Computed values

When the tin germanide SnGe (space group P6$_3$mc) (pressure: 1.5 GPa) is calculated with DFT-r2SCAN, the DOS(E$_F$) is 0.008 states/eV per atom. We ran DFT-r2SCAN on the barium silicide Ba$_2$Si (space group Fm$\bar{3}$m) and found that its heat of formation is -0.40 eV per atom. In experiments on Ba2Si (Pnma), the formation enthalpy is -107 kJ/mol (powder, Knudsen effusion vapour pressures). We ran CHGNet 0.3.0 (machine-learned potential) on the cadmium zinc oxide CdZnO$_2$ (space group P$\bar{4}$m2) (+0.75% [100] uniaxial strain) and found that its ΔE vs. the undeformed cell is 0.188 meV per atom and its uniaxial stress (tension positive) is 0.557 GPa. We ran rev-vdW-DF2 on the gallium aluminum nitride GaAlN$_2$ (space group Cm) (-2% equibiaxial strain in (100)) and found that its calculated lowest direct band-gap energy E$_{dir}$ is 3.027 eV. When Sn3C2Ge (space group Cmc21) is calculated with PET-MAD-S 1.6 (machine-learned potential) (remark: without LO-TO splitting), the highest optical phonon frequency at Γ is 597 cm-1. We ran GW (G0W0@PBE) on Al$_2$SeS (space group P$\bar{6}$m2) and found that its calculated lowest direct band-gap energy E$_{dir}$ is 3.281 eV. When Mo$_4$SSe$_7$ (space group Cm) (-1.6% [010] uniaxial strain) is calculated with GFN1-xTB (tight binding) (remark: doubtful: it relaxed to a cell whose proportions differ from the given one's by over 8%), the calculated electronic band gap is 1.02 eV. When ZrGeO$_4$ (space group Cmmm) (pressure: 6 GPa) is calculated with DFT-PBEsol (remark: without LO-TO splitting), the highest optical phonon frequency at Γ is 814 cm-1. In experiments on ZrGeO4 (I41/a) at ambient pressure, the highest zone-centre phonon is 802 cm⁻¹ (powder, Raman spectroscopy).